Calculated properties

According to r2SCAN+rVV10, Ba2GeTe in Cmcm has a crystal density of 5.12 g/cc, a signed distance to the hull of all other phases (positive above) of 64 meV per atom, an E_coh of 4.12 eV atom⁻¹ and a N(EF) of 0.11 per eV per atom.

At the r2SCAN level, BC14NSi16 in Pmm2 shows a crystal density of 3.20 g/cc, a signed distance to the hull of all other phases (positive above) of 52 meV per atom and an E_coh of 6.30 eV atom⁻¹.

According to r2SCAN+U, with HSE06's ε∞, NaBiFeTaO6 in R3 has a maximum zone-center phonon frequency with LO-TO splitting of 810 cm^-1.

At the HSE06 level, GeS in R3m shows a calculated Eg (direct) of 0.80 eV. Experiment gives GeS (Pnma) a smallest direct gap of 1.59 eV (single crystal, 295 K, photoreflectance).

At the HSE06 level, ruthenium beryllium germanide (RuBeGe) in I4mm shows a calculated Eg (direct) of 1.05 eV.

At the PBEsol level, strontium scandium silicide (SrScSi) in P4/nmm shows an incompressibility of 46 GPa.

According to rev-vdW-DF2, HfCl2 in P63/mmc has a formation energy of -1.73 eV atom⁻¹.

According to r2SCAN, Rb3Ca2VMo2O12 in Cc has a total magnetic moment per atom of 0.00 Bohr magnetons per atom.